Computed values

Sn$_2$SbS$_2$I$_3$ in Cmcm, orthorhombic (+2% (010) biaxial strain) was studied in rev-vdW-DF2, where its lattice constant a equals 4.365 Å, its unit cell dimension b equals 13.84 Å, its c-axis length equals 16.35 Å, its mass per unit volume equals 5.404 g/cc, its mean nearest-neighbour (NN) spacing equals 2.915 Å and its shortest bond length from S to its first coordination sphere equals 2.631 Å. When Sn2SbS2I3 (Cmcm) is measured, a = 4.272, b = 14.075, c = 16.46 Å (powder X-ray diffraction, on the paper's own axes). When unstrained Sn2SbS2I3 (orthorhombic, Cmcm) is measured, the density is 5.44 g/cm³ (X-ray density).
bismuth antimonate (BiSbO$_4$) in P$\bar{4}$m2, tetragonal (at 5 GPa) was studied in PBEsol, where its lattice constant a equals 3.622 Å, its c-axis length equals 5.629 Å, its mass per unit volume equals 8.877 g/cc, its mean nearest-neighbour (NN) spacing equals 2.172 Å and its minimum Bi–neighbor distance d$_{min}$ equals 2.273 Å.
Within PBE+U, Li$_3$Fe$_4$ZnO$_8$ (lithium iron zinc oxide) in P$\bar{1}$, triclinic is found to have a lattice constant a of 5.965 Å, a unit cell dimension b of 5.974 Å and a c-axis length of 5.996 Å.
Within PBE, intermetallic PdNiAg$_2$ in Pmmm, orthorhombic (AFM, alternating (010) planes) is found to have a lattice constant a of 2.799 Å, a unit cell dimension b of 3.949 Å, a c-axis length of 5.596 Å, a mass per unit volume of 10.23 g/cc and a mean nearest-neighbour (NN) spacing of 2.747 Å.
cubic GeTe in Fm-3m was studied in PBEsol, where its lattice constant a equals 5.893 Å, its mass per unit volume equals 6.498 g/cc and its mean nearest-neighbour (NN) spacing equals 2.947 Å. When it is measured, a = 5.996 Å (rock salt) and the density is 6.14 g/cm³ (halite).
Within PBEsol, TiCo6Ge6 in P6/mmm (-3% biaxial strain in the (0001) plane) is found to have a lattice constant a of 4.812 Å, a c-axis length of 7.776 Å, a mass per unit volume of 8.915 g/cc, a mean nearest-neighbour (NN) spacing of 2.417 Å, a shortest bond length from Co to its first coordination sphere of 2.379 Å and a maximum first-shell Co–neighbour separation r$_{max}$ of 2.496 Å.
Within PBE, ordered In$_{0.5}$Ga$_{0.5}$P in P3m1, trigonal is found to have a lattice constant a of 4.053 Å, a c-axis length of 19.92 Å, a mass per unit volume of 4.332 g/cc, a mean nearest-neighbour (NN) spacing of 2.441 Å, a shortest bond length from In to its first coordination sphere of 2.524 Å and a maximum first-shell In–neighbour separation r$_{max}$ of 2.575 Å.
alpha-aluminum orthoarsenate (under uniaxial strain of +1.6% in the [0001] direction) was studied in PBE, where its lattice constant a equals 5.120 Å, its c-axis length equals 11.67 Å, its mass per unit volume equals 3.120 g/cc, its mean nearest-neighbour (NN) spacing equals 1.725 Å, its shortest bond length from As to its first coordination sphere equals 1.715 Å and its maximum first-shell As–neighbour separation r$_{max}$ equals 1.719 Å. Experimentally, unstrained AlAsO4 (P3121) has a = 5.03, c = 11.234 Å (diffraction). Experimentally, unstrained AlAsO4 (trigonal, P3121) has a density of 3.359 g/cm³.
ordered KCl$_{0.5}$Br$_{0.5}$ in P4/mmm, tetragonal (at 4.5 GPa) was studied in PBE, where its lattice constant a equals 4.345 Å, its c-axis length equals 6.144 Å, its mass per unit volume equals 2.771 g/cc, its mean nearest-neighbour (NN) spacing equals 3.072 Å, its shortest bond length from Br to its first coordination sphere equals 3.072 Å and its maximum first-shell Br–neighbour separation r$_{max}$ equals 3.072 Å.
A sheet of MoW3Se6Te2 (-1% uniaxial strain in its plane, at right angles to a shortest lattice vector) was studied in PBEsol, where its lattice constant a equals 6.605 Å, its unit cell dimension b equals 11.49 Å, its mean nearest-neighbour (NN) spacing equals 2.548 Å, its z$_{max}$ − z$_{min}$ of the atomic positions equals 3.577 Å, its shortest bond length from W to its first coordination sphere equals 2.514 Å and its maximum first-shell W–neighbour separation r$_{max}$ equals 2.714 Å.
WSe3 in P-421m (-0.8% biaxial strain in the (001) plane) was studied in PBE+D3(BJ), where its lattice constant a equals 11.71 Å, its c-axis length equals 3.866 Å, its mass per unit volume equals 5.276 g/cc, its mean nearest-neighbour (NN) spacing equals 2.309 Å, its shortest bond length from W to its first coordination sphere equals 2.267 Å and its maximum first-shell W–neighbour separation r$_{max}$ equals 2.438 Å.
Within PBEsol, ordered Ge$_{1.5}$Si$_{1.5}$N$_4$ in Imm2, orthorhombic (-0.75% (001) biaxial strain) is found to have a lattice constant a of 5.609 Å, a unit cell dimension b of 5.632 Å, a c-axis length of 8.060 Å, a mass per unit volume of 5.402 g/cc, a mean nearest-neighbour (NN) spacing of 1.856 Å and a shortest bond length from Ge to its first coordination sphere of 1.857 Å.
Within PBE, La4MgOS6 in P63mc (+2% uniaxial strain along [0001]) is found to have a lattice constant a of 9.505 Å, a c-axis length of 6.978 Å, a mass per unit volume of 4.795 g/cc, a mean nearest-neighbour (NN) spacing of 2.565 Å, a shortest bond length from S to its first coordination sphere of 2.572 Å and a maximum first-shell S–neighbour separation r$_{max}$ of 3.027 Å.
NbMoAs4 in Cm was studied in r2SCAN, where its lattice constant a equals 9.216 Å, its unit cell dimension b equals 3.377 Å, its c-axis length equals 7.775 Å, its mass per unit volume equals 7.679 g/cc, its mean nearest-neighbour (NN) spacing equals 2.588 Å and its lattice parameter β (conventional cell) equals 119.2 deg.
Within PBE, rhombohedral AgBiSe2 in R-3m (+3% uniaxial strain along [0001]) is found to have a lattice constant a of 4.158 Å, a c-axis length of 20.46 Å, a mass per unit volume of 7.720 g/cc, a mean nearest-neighbour (NN) spacing of 2.924 Å, a shortest bond length from Ag to its first coordination sphere of 2.904 Å and a maximum first-shell Ag–neighbour separation r$_{max}$ of 2.904 Å. Measurements on unstrained AgBiSe2 (R-3m) find a = 4.165, c = 19.793 Å (diffraction). Measurements on unstrained AgBiSe2 (room-temperature phase, hexagonal, P-3m1) find a density of 7.94 g/cm³ (298 K, X-ray).
Within LDA, InAs in Pa-3 is found to have a lattice constant a of 7.334 Å, a mass per unit volume of 6.389 g/cc and a mean nearest-neighbour (NN) spacing of 2.596 Å. In experiments on InAs (sphalerite, F-43m), the density is 5.66 g/cm³.
Within LDA, TiZr2O6 in Immm (at 2.5 GPa) is found to have a lattice constant a of 3.506 Å, a unit cell dimension b of 4.930 Å, a c-axis length of 10.39 Å, a mass per unit volume of 6.036 g/cc, a mean nearest-neighbour (NN) spacing of 2.093 Å and a shortest bond length from Ti to its first coordination sphere of 2.067 Å.
AsRuO$_3$ in R3m, rhombohedral (-1.6% (0001) biaxial strain) was studied in LDA, where its lattice constant a equals 5.443 Å, its c-axis length equals 7.247 Å, its mass per unit volume equals 6.001 g/cc, its mean nearest-neighbour (NN) spacing equals 1.879 Å, its shortest bond length from Ru to its first coordination sphere equals 1.966 Å and its maximum first-shell Ru–neighbour separation r$_{max}$ equals 2.039 Å.
Within LDA, marcasite ferrous disulfide in Pnnm, orthorhombic (+1% (001) biaxial strain) is found to have a lattice constant a of 4.391 Å, a unit cell dimension b of 5.362 Å, a c-axis length of 3.309 Å, a mass per unit volume of 5.113 g/cc, a mean nearest-neighbour (NN) spacing of 2.201 Å and a shortest bond length from Fe to its first coordination sphere of 2.201 Å. When FeS2 (Pnnm) is measured, a = 4.445, b = 5.425, c = 3.386 Å (diffraction, on the paper's own axes). When unstrained FeS2 (marcasite, Pnnm) is measured, the density is 4.89 g/cm³ (specific gravity).
Within PBE, KB$_2$C$_6$ in Amm2, orthorhombic (remark: doubtful) is found to have a lattice constant a of 5.468 Å and a mean distance between the potassium site and the 12 closest atoms of 3.127 Å.
ordered Cd$_{0.5}$Hg$_{0.5}$S in P3m1, trigonal was studied in PBEsol, where its lattice constant a equals 4.147 Å, its c-axis length equals 13.52 Å, its mass per unit volume equals 6.221 g/cc, its mean nearest-neighbour (NN) spacing equals 2.536 Å, its shortest bond length from S to its first coordination sphere equals 2.529 Å and its maximum first-shell S–neighbour separation r$_{max}$ equals 2.552 Å.
PbMgFeH$_6$ (lead magnesium iron hydride) in F$\bar{4}$3m, cubic was studied in PBEsol, where its lattice constant a equals 6.894 Å, its mass per unit volume equals 5.947 g/cc, its mean nearest-neighbour (NN) spacing equals 1.779 Å, its shortest bond length from H to its first coordination sphere equals 1.590 Å and its maximum first-shell H–neighbour separation r$_{max}$ equals 1.590 Å.
Within PBEsol, ordered GdGe0.5Si0.5 in Amm2 (-0.8% biaxial strain in the (001) plane) is found to have a lattice constant a of 3.852 Å, a unit cell dimension b of 4.236 Å, a c-axis length of 10.68 Å, a mass per unit volume of 7.912 g/cc, a mean nearest-neighbour (NN) spacing of 2.741 Å and a shortest bond length from Si to its first coordination sphere of 2.539 Å.
Within PBE, ordered Hf$_{0.875}$Zr$_{0.125}$C in C2/m, monoclinic is found to have a lattice constant a of 10.43 Å, a unit cell dimension b of 4.664 Å, a c-axis length of 9.329 Å, a mass per unit volume of 11.76 g/cc, a mean nearest-neighbour (NN) spacing of 2.328 Å and a lattice parameter β (conventional cell) of 116.6 deg.